Calculated properties

Ir2CoPt (P4mm, tetragonal), spins parallel / hybrid DFT (HSE06) / magnetic moment per atom 0.43 μ_B/atom
UGeO4 (I4_1/amd, tetragonal) / EV93 (remark: doubtful) / density of states within about 0.4 eV of the Fermi energy 0.567 states/eV per atom / spin polarisation near the Fermi level 99.36 %
CuAgCdGeSe2Te2 (P1) / DFT (r2SCAN) / formation energy -0.30 eV atom⁻¹
K2LaSbTe3S (Pm, monoclinic) / DFT-PBEsol (remark: doubtful) / electron band mass 0.23 m_0
WIrCo2 (Cmcm), +1.6% biaxial strain in the (010) plane, other dimensions held / DFT (r2SCAN) / density of states within about 0.2 eV of the Fermi energy 0.479 states/eV per atom / spin polarisation near the Fermi level 15.46 % / largest local magnetic moment (spin contribution) 1.067 μ_B
Nb2Ti3Si4 (P2_1/c, monoclinic) / MS-PBEl (remark: doubtful: it includes the strain energy of another functional's geometry) / formation energy -0.74 eV atom⁻¹
TaSn2S6 (R-3, rhombohedral), +2.25% shear strain between [11-20] and [0001] / r2SCAN+rVV10 / density of states within about 0.2 eV of the Fermi energy 0.222 states/eV per atom / strain energy per atom 0.314 meV per atom / tangential stress 0.189 GPa
NiAl4 (P3_121, trigonal) / DFT (r2SCAN) / theoretical density 3.551 g/cm3 / mean nearest-neighbour (NN) spacing 2.386 Å / lattice parameter a 6.041 Å / cell length c 7.396 Å / mean distance between the Al site and its first-shell neighbors 2.609 Å
Hg3MgSTe3 (R3m, rhombohedral) / SG4 (remark: without LO-TO splitting) / highest Γ-point phonon frequency 265 cm^-1
HfGeW2Si2 (Amm2, orthorhombic) / DFT-PBEsol / density of states within about 0.2 eV of the Fermi energy 0.456 states/eV per atom
Li3N (Pm-3m, cubic) / M06-SX / theoretical bandgap energy 1.77 eV [experimental value: Li3N (hexagonal alpha-Li3N, P6/mmm): band gap = 2.18 eV (single crystal, optical measurement)]
scheelite-type NaO4I, -1% biaxial strain in the (001) plane / HSE06@PBE / theoretical smallest valence-to-conduction band gap at the same k-point 3.962 eV
TiPt8 (I4/mmm, tetragonal) / DFT (r2SCAN) / formation energy -0.49 eV atom⁻¹
fcc Ir / DFT (r2SCAN) / density of states within about 0.2 eV of the Fermi energy 0.894 states/eV per atom / Fermi velocity averaged over the Fermi surface 8.023 10⁵ m/s
HTT La2NiO4 / hybrid DFT (HSE06) (remark: not the ground state; doubtful) / theoretical bandgap energy 1.10 eV [experimental value: band gap = 4.0 eV (K2NiF4 type)]
MnCoIn (I4mm, tetragonal) / PBEsol+SOC / density of states within about 0.2 eV of the Fermi energy 0.650 states/eV per atom / largest local magnetic moment (spin contribution) 3.326 μ_B / max. abs. orbital moment on a single atom 0.070 μ_B
Pd2CuAl4 (R-3m, rhombohedral) / SevenNet-0 (machine-learned potential) / G_VRH 17.39 GPa / Hill-averaged Young's modulus 49.94 GPa / single-crystal elastic constant C11 172.8 GPa / single-crystal elastic constant C12 120.1 GPa / single-crystal elastic constant C13 103.9 GPa / single-crystal elastic constant C33 165.6 GPa
In5P2N2Sb (C2, monoclinic) / MACE-MPA-0 (machine-learned potential) (remark: without LO-TO splitting) / highest Γ-point phonon frequency 426 cm^-1
NiNb (Pm-3m, cubic) / hybrid DFT (HSE06) / density of states within about 0.2 eV of the Fermi energy 1.200 states/eV per atom / Fermi velocity averaged over the Fermi surface 3.729 10⁵ m/s
NaLiV2S4 (P-3m1) / PBEsol+DMFT / theoretical bandgap energy 0.39 eV
Mg3CdHgSeTe4 (Cm, monoclinic) / DFT-PBEsol / bulk elastic modulus 39 GPa
PtNi7 (P-6m2), +1% uniaxial strain along [11-20] / DFT (r2SCAN) / magnetic moment per atom 0.67 μ_B/atom
ZrSnSe4, atomically thin sheet, +0.5% biaxial strain in its plane / DFT (r2SCAN) / theoretical bandgap energy 0.00 eV
ZrMoN2 (P4/mmm) / hybrid DFT (HSE06) / theoretical bandgap energy 0.00 eV